First-principles data

With DFT (PBE), we obtain for Ni9Pt2Pd (P4/mmm) a volume per atom of 12.2 A^3/atom.
With DFT (PBE), we obtain for antifluorite Li2Te (at 1 GPa) a volume per atom of 22.9 A^3/atom. In experiments on Li2Te (Fm-3m) at ambient pressure, the volume is 22.93 Å³/atom (diffraction).
Calculations on LiNbO3-type ZnSnO3 (R3c) with DFT (PBE) yield a total energy with respect to the Cm structure of -136.6 meV per atom.
With DFT (PBEsol), we obtain for the potassium zinc sulfide K6ZnS4 (P63mc) (ε = +1.5% along [11-20], all other strain components zero) an avg. NN distance rNN of 2.799 Å, a shortest Zn–X distance (X in the first shell) of 2.402 Å and a maximum first-shell Zn–neighbour separation r_max of 2.410 Å.
With CHGNet 0.3.0 (machine-learned potential), we obtain for Fe2PtNi intermetallic (Pmm2) a volume per atom of 12.5 A^3/atom.
Calculations on Cs2FeGaS4 (C2) (+1.5% biaxial strain in the (001) plane) with DFT-LDA yield a volume per atom of 28.0 A^3/atom.
Calculations on anti-Ruddlesden-Popper Sr4Sb2O (I4/mmm) (+6.75% shear strain between [100] and [001]) with DFT (PBEsol) (remark: doubtful) yield an average ε∞ of 9.695 and a long-wavelength index of refraction (isotropic average) of 3.114.
With RPBE+U, we obtain for Na3PO4 (I-42m) an effective mass of electrons of 0.51 m0.
With DFT (PBE), we obtain for NbW2CN2 (Cm) (Cm atomic arrangement with 67% mixed pairs) a formation energy per atom of -0.39 eV atom⁻¹.
Calculations on the lithium titanium sulfide LiTi3S6 (P-3m1) ((0001)-plane biaxial strain: +1%) with vdW-DF-cx yield a density of electronic states g(E) within roughly 0.2 eV on either side of the Fermi level of 0.376 states/eV per atom.
With DFT (PBE), we obtain for the vanadium molybdenum nitride VMoN2 (P-6m2) ((0001)-plane biaxial strain: -1%) a density of electronic states g(E) within roughly 0.2 eV on either side of the Fermi level of 0.500 states/eV per atom.
Calculations on VMoS3Se (P3m1) with vdW-DF2 yield a net spin moment of 0.14 μB per atom.
Calculations on rutile HfO2 (P42/mnm) with B3LYP yield a calculated VBM–CBM gap of 5.95 eV. Experiment gives HfO2 (phase not stated) a band gap of 6.0 eV (gate oxide).
With r2SCAN+D4, we obtain for AuSbPBr (P3m1) (at 1 GPa) a density of electronic states g(E) within roughly 0.2 eV on either side of the Fermi level of 0.344 states/eV per atom.
With SCAN, we obtain for the calcium hafnium zirconium oxide Ca2HfZrO6 (P4/mmm) a calculated VBM–CBM gap of 4.01 eV.
With HSE06@PBE, we obtain for WMoSe4 (P-3m1) a calculated smallest direct gap of 1.956 eV. In the lab, WMoSe4 (alloy, P63/mmc) shows a smallest direct gap of 1.6 eV (80 K, reflectance).
With r2SCAN meta-GGA, we obtain for Co2GeSi (P21) (-1.2% axial strain in the [001] direction) a volume per atom of 11.2 A^3/atom.
Calculations on the tantalum niobium phosphide TaNb3P4 (Pmm2) with PET-MAD-S 1.6 (machine-learned potential) yield a volume per atom of 16.4 A^3/atom.
With DFT (PBE), we obtain for zircon-type VLuO4 (I41/amd) (+1.5% axial strain in the [001] direction) an effective mass of electrons of 1.17 m0.
With PET-OMat-S (machine-learned potential), we obtain for Li3Cd (Fm-3m) a volume per atom of 18.2 A^3/atom.
With PBE+D3(BJ), we obtain for the molybdenum rhenium sulfide Mo3ReS8 (Pmm2) a volume per atom of 17.1 A^3/atom.
Calculations on In4PAs2Sb (R3m) with vdW-DF-cx yield a formation energy per atom of -0.14 eV atom⁻¹.
With DFT (PBE), we obtain for CuSc2SiN4 (P-6m2) a volume per atom of 11.8 A^3/atom.
Calculations on Ni3Hg2Ga intermetallic (P4/mmm) with MACE-MPA-0 (machine-learned potential) yield a volume per atom of 14.7 A^3/atom.
Calculations on Si (C2/m) with PET-OMAD-S (machine-learned potential) yield a θD from the mean sound velocity of 553.2 K. Measurements on Si (phase not stated) find a Debye temperature of 645 K (low-temperature value).
With GFN1-xTB (tight binding), we obtain for the cobalt nickel silicide Co3Ni5Si8 (Pm) a bulk modulus of 119 GPa.
Calculations on Pb4S3Se (Cmmm) ((001)-plane biaxial strain: +3%) with DFT (PBE) yield a maximum first-shell Se–neighbour separation r_max of 3.145 Å and a strain component in the direction normal to (001) of -2.117 %.
With DFT (PBE), we obtain for the indium gallium arsenide In5GaAs6 (Pm) an a-axis lattice constant of 7.485 Å, a b-axis lattice constant of 4.317 Å, a lattice parameter c of 10.58 Å, a mass per unit volume of 5.310 g cm⁻³, an avg. NN distance rNN of 2.614 Å and an interaxial angle β in the conventional cell of 90.03 degrees.
Calculations on Si4CGe3 (Amm2) (-3% axial strain in the [100] direction) with GFN1-xTB (tight binding) yield a density of electronic states g(E) within roughly 0.2 eV on either side of the Fermi level of 0.160 states/eV per atom, a strain energy of 5.620 meV per atom and a longitudinal stress in uniaxial tension (+) or compression (−) of -3.164 GPa.
Calculations on MgGeN2 (R-3m) with DFT (PBEsol) yield a calculated smallest direct gap of 2.828 eV. In the lab, MgGeN2 (Pna21) shows a band gap of 4.28 eV (film, optical transmittance).
With HSE03, we obtain for a 2D sheet of Cr4S3OBr4 (strained +1% along both in-plane axes) (remark: doubtful: the step to a band edge, which was taken from another method's bands, may not hold here) an ionisation energy of 6.89 eV.
With r2SCAN meta-GGA, we obtain for the lead sulfide PbS (P63/mmc) a bulk modulus of 59 GPa. When PbS (galena, Fm-3m) is measured, the bulk modulus is 52.88 GPa (298 K).